Calculated properties

Compound  Space group  System  Theory  Remark  Result  expt.
Hf₄CN₃  R-3m  +2% uniaxial strain along [0001]  PBEsol  -  mean transverse strain -0.521 %  -
Al₂NP  P3m1  +2.4% biaxial strain in the (10-10) plane  PET-MAD-S 1.6 (machine-learned potential)  -  volume 15.4 Å³ per atom  -
alpha-zirconium  P6₃/mmc  -  PBE  -  density of states within about 0.2 eV of the Fermi level 1.020 states/eV per atom  -
TlYTe₂  I4/mcm  -  PBEsol  doubtful  hole mass (harmonic mean over directions) 0.259 m_e  -
PbSiGe₂  R3m  on the lattice of SnSiGe2  WC  -  density of states within about 0.2 eV of the Fermi level 0.131 states/eV per atom  -
Rb₆BiAs  P4/mmm  at 1.5 GPa  PBE+D3(BJ)  -  volume 36.9 Å³ per atom  -
wurtzite zinc oxide  -  -  PBE  doubtful  static dielectric constant 10.9  static permittivity = 8.5 (wurtzite, averaged)
PbMg4SeTe4  R3m  -  LDA  doubtful  hole mass (harmonic mean over directions) 0.947 m_e  -
rhombohedral Sb  R-3m  at 1.5 GPa  PBEsol  -  volume 29.0 Å³ per atom  Sb (R-3m) at ambient pressure: volume = 30.14 Å³/atom (diffraction)
ordered W₀.₅Mo₀.₅O₃  Amm2  at 4.5 GPa  PBE  -  lattice constant a 7.413 Å; lattice constant b 5.481 Å; lattice constant c 5.510 Å; density 5.574 g/cm³; mean distance to the nearest neighbour 1.797 Å; shortest distance from O to its first shell of neighbours 1.740 Å  -
2H-SnS2  P-3m1  -  GW (G0W0@PBE)  -  calculated smallest direct gap 2.504 eV  smallest direct gap = 2.88 eV (CdI2 type, single crystal, forbidden direct transitions, optical absorption)
WTiS₃Se  P3m1  -  PBE+D3(BJ)  -  calculated band gap 0.00 eV  -
hcp rhodium  P6₃/mmc  -  PBE  -  mean distance to the nearest neighbour 2.698 Å; lattice constant a 2.725 Å; lattice constant c 4.383 Å; mean distance from the Rh site to its 12 nearest neighbours 2.711 Å  -
SnSi₂  P6/mmm  -  r2SCAN  -  density of states within about 0.2 eV of the Fermi level 0.513 states/eV per atom; mean Fermi velocity 10.36 10⁵ m/s; energy relative to the I41/amd structure 202.4 meV/atom  -
Ga5Al3Se8  P3m1  -  PET-OMat-S+D3(BJ) (machine-learned potential)  -  formation energy -0.60 eV per atom  -
CdHgSSe  R3m  at 4 GPa  r2SCAN  -  calculated smallest direct gap 0.275 eV  -